First-principles data

r2SCAN gives Lu₂Ni₁₂P₇ [P6̄, no. 174] (under biaxial strain of +1.5% in the (0001) plane) an electronic density of states near the Fermi level (within about 0.4 eV) of 0.505 states/eV per atom.
PBE gives HfFeSe [F4̄3m, no. 216] (+2.4% uniaxial strain parallel to [111]) (remark: doubtful: it includes the strain energy of another functional's geometry) a strain energy E_s of -1.455 meV/atom.
r²SCAN+rVV10 gives Sn2Si4C3Ge3 [P3m1] an electronic density of states near the Fermi level (within about 0.4 eV) of 0.178 states/eV per atom.
PBE predicts that ordered PbS₀.₅Se₀.₅ [P4/mmm, no. 123] has a heat of formation of -0.5 eV atom⁻¹.
PBEsol gives ordered GeS₀.₄Se₀.₆ [C2/m, no. 12] an average volume per atom of 20 A^3/atom.
rSCAN predicts that CoPd [R-3m] (on the lattice of CoCu) has an electronic density of states near the Fermi level (within about 0.2 eV) of 0.838 states/eV per atom, a mean carrier speed at the Fermi energy of 4.632 10⁵ m/s, a spin polarization P close to the Fermi level of -66.56 % and a maximum local spin moment of 1.937 μ_B. When unstrained CoPd (alloy, Fm-3m) is measured, the ordered moment is 2 μB (for Co, neutron diffuse scattering).
PBE gives orthorhombic nickel monogermanide (under biaxial strain of -1.2% in the (001) plane) an average volume per atom of 14 A^3/atom. Measurements on unstrained NiGe (Pnma) find a volume of 13.40 Å³/atom (diffraction).
r2SCAN predicts that HfTa₂NbO₈ [Imm2, no. 44] (-2% uniaxial strain parallel to [010]) has a calculated E_gap of 0.0 eV.
r2SCAN predicts that AuIn₂ [Fm3̄m, no. 225] has an electronic density of states near the Fermi level (within about 0.2 eV) of 0.331 states/eV per atom and a mean carrier speed at the Fermi energy of 12.09 10⁵ m/s.
vdW-DF2 predicts that Au₅Cu₃Sn₈ [P2/m, no. 10] (+2% axial strain along [001] at fixed cross-section) has an electronic density of states near the Fermi level (within about 0.4 eV) of 0.456 states/eV per atom.
PBE predicts that V6SnSb [Pm-3] has a calculated E_gap of 0.0 eV.
PBE0 gives CaInNH₂ [P6̄m2, no. 187] a calculated lowest direct band-gap energy E_dir of 2.248 eV.
PBEsol predicts that Ta₃VO₁₀ [P4̄, no. 81] has an average volume per atom of 14 A^3/atom.
PBE gives zirconium(IV) silicate (ZrSiO₄) [Cmmm, no. 65] an average volume per atom of 11 A^3/atom. When ZrSiO4 (I41/amd) is measured, the volume is 10.94 Å³/atom (diffraction).
PBE gives MgAl2CGe [P3m1] (at 3 GPa) an average volume per atom of 15 A^3/atom.
PBEsol gives zinc selenogallate (ZnGa₂Se₄) [Aem2, no. 39] a volumetric mass density of 5.226 g/cc, a mean NN distance of 2.417 Å, a length of lattice vector a of 7.792 Å, a lattice parameter b of 7.789 Å and a lattice constant c of 10.90 Å. Experiment gives ZnGa2Se4 (defect chalcopyrite or defect stannite) a density of 5.13 g/cm³ (298 K).
PBEsol predicts that KTlCr2F6 [Fm-3m] (+3% biaxial strain in the (001) plane, other dimensions held) has a calculated E_gap of 0.0 eV.
revTPSS gives lanthanum hexaboride (LaB₆) [Pm3̄m, no. 221] an average volume per atom of 10 A^3/atom. Measurements on it find a volume of 10.26 Å³/atom (diffraction).
rev-vdW-DF2 gives CoAgNi [P3m1, no. 156] (remark: doubtful) a magnetic moment per atom of 0.0 μB/atom.
SevenNet-0 (machine-learned potential) predicts that SbFeO2F2 [C2/c] (+1% biaxial strain in the (100) plane) has an average volume per atom of 14 A^3/atom. Experimentally, unstrained SbFeO2F2 (C2/c) has a volume of 13.15 Å³/atom (293 K, diffraction).
r2SCAN gives C15 HfZn₂ [Fd3̄m, no. 227] an electronic density of states near the Fermi level (within about 0.2 eV) of 1.081 states/eV per atom.
r2SCAN gives fcc cobalt metal (under biaxial strain of -1.2% in the (001) plane) an electronic density of states near the Fermi level (within about 0.2 eV) of 0.655 states/eV per atom, a mean carrier speed at the Fermi energy of 5.358 10⁵ m/s, a spin polarization P close to the Fermi level of -61.80 %, a maximum local spin moment of 1.894 μ_B, a strain energy E_s of 3.111 meV/atom and an avg. in-plane stress (+ = tension) of -3.414 GPa. In the lab, Co (cubic close-packed (fcc), nanocrystalline, Fm-3m) shows an ordered moment of 1.8 μB (film, 21.6 nm, for Co, 300 K, SQUID magnetometry).
MACE-MPA-0 (machine-learned potential) gives ordered Zr₀.₅Ti₀.₅N [R3̄m, no. 166] a heat of formation of -1.7 eV atom⁻¹.
rev-vdW-DF2 predicts that W2NCl8 [P-1] (+2% biaxial strain in the (001) plane) has a length of lattice vector a of 6.347 Å, a lattice parameter b of 6.410 Å, a lattice constant c of 6.927 Å, a volumetric mass density of 3.999 g/cc, a mean NN distance of 2.193 Å and a shortest Cl–neighbor distance in the first coordination shell of 2.274 Å.
r2SCAN gives monoclinic silver orthovanadate ((001) in-plane biaxial strain of -2.25%, no out-of-plane cell relaxation) an ε(0) of 10. As measured, unstrained Ag3VO4 (C2/c) has a static permittivity of 13 (polycrystal, 92% dense, 298 K, AC impedance spectroscopy).
PBE gives MnRh2O4 [Fd-3m] (+6.75% shear strain between [001] and [110]) (remark: doubtful) a hole eff. mass (directional harmonic avg.) of 3.134 mₑ.
mBJ predicts that β-Sn3N4 [P63/m] has a calculated lowest direct band-gap energy E_dir of 1.239 eV. As measured, Sn3N4 (γ, spinel, Fd-3m) has a band gap of 1.55 eV.
PET-OMat-S (machine-learned potential) gives a freestanding sheet of CdBrI (+0.8% in-plane biaxial strain) (remark: without LO-TO splitting) a highest-frequency Γ mode without LO–TO splitting of 149 cm^-1.
PBEsol gives SrPbRu₂O₆ [I4̄2m, no. 121] (under biaxial strain of -1% in the (110) plane) a calculated E_gap of 0.0 eV.
PBE gives Si₂P₂O [Cmc2₁, no. 36] (under biaxial strain of +2% in the (001) plane) an average volume per atom of 20 A^3/atom.
SCAN gives ordered BaHf₀.₅Zr₀.₅O₃ [P4/mmm, no. 123] (remark: doubtful: it includes the strain energy of another functional's geometry) a heat of formation of -3.7 eV atom⁻¹.
PET-OMat-S (machine-learned potential) gives ordered In₀.₂₅Al₀.₇₅N [P3m1, no. 156] (-2.4% uniaxial strain parallel to [0001]) a frequency of the lowest Γ-point optical mode (negative values denote imaginary frequencies) of 98.66 cm^-1.